majindeite (Mg2Mo3O8): theory against experiment

Lattice constant c: experiment: 9.877 Å (293 K, diffraction) | calculated: r2SCAN meta-GGA 10.34 Å
Lattice constant a: experiment: 5.763 Å (293 K, diffraction) | calculated: r2SCAN meta-GGA 5.752 Å
Volume: experiment: 10.93 Å³/atom (293 K, diffraction) | calculated: r2SCAN+U 10.97 Å³/atom; r2SCANh 10.85 Å³/atom; HSE06 hybrid DFT 10.86 Å³/atom; r2SCAN+rVV10 10.85 Å³/atom; r2SCAN+U+rVV10 10.88 Å³/atom; PBE0 10.86 Å³/atom; r2SCAN meta-GGA 10.94 Å³/atom